Relaxed structures from a DFT study of Si on O's site in SnO (P4/nmm)

They can include metastable forms and reference structures, such as a clean host or a free molecule. Learned potentials proposed many of the starting structures, and made any amorphous part.

A periodic cell (O23SiSn24, charge -1, atomic moments summing to 0.6 μB), relaxed in r2SCAN+rVV10 with forces of up to 0.28 eV/Å left:
48
Lattice="7.5891 -3.7946 4.7668 3.7946 7.5891 -4.7668 -3.7946 7.5891 4.7668" pbc="T T T"
Sn 2.359 3.081 -1.578
Sn 2.778 6.681 -1.233
Sn 2.78 10.439 -1.18
Sn 6.57 6.608 -1.1
O 0.713 2.935 -0.185
O 2.761 4.776 -0.112
O 0.828 6.602 -0.053
O 4.713 10.394 -0.083
O 6.469 4.701 -0.003
O 4.677 6.677 -0.018
O 2.755 8.538 -0.024
O 6.642 8.525 0.025
O 0.874 10.476 0.047
O 2.846 12.314 0.033
Si 3.372 1.556 0.099
O 8.42 6.535 0.118
O 4.703 2.754 0.169
O 10.396 4.683 0.186
Sn 0.837 4.743 1.087
Sn 4.583 4.716 1.125
Sn 0.896 8.527 1.147
Sn 4.685 8.538 1.117
Sn 8.407 4.638 1.194
Sn 0.959 12.404 1.153
Sn 0.974 1.041 1.277
Sn 5.229 0.594 1.471
Sn 2.891 2.813 3.628
Sn 6.547 2.816 3.587
Sn 2.857 6.52 3.609
Sn 6.615 6.678 3.629
Sn 2.697 10.409 3.572
Sn 6.682 10.526 3.632
Sn 6.439 -1.1 3.679
Sn -0.796 6.713 3.7
O 2.846 8.484 4.61
O 4.647 10.508 4.598
O 6.602 4.766 4.737
O 6.478 0.89 4.758
O 2.936 4.633 4.819
O 4.723 6.669 4.758
O -2.734 6.763 4.806
O 6.624 8.665 4.77
O 4.759 2.833 4.871
O 1.147 6.409 4.958
Sn 4.769 4.748 5.947
Sn 4.704 8.638 5.873
Sn 4.713 0.954 6.009
Sn 0.944 4.572 5.982
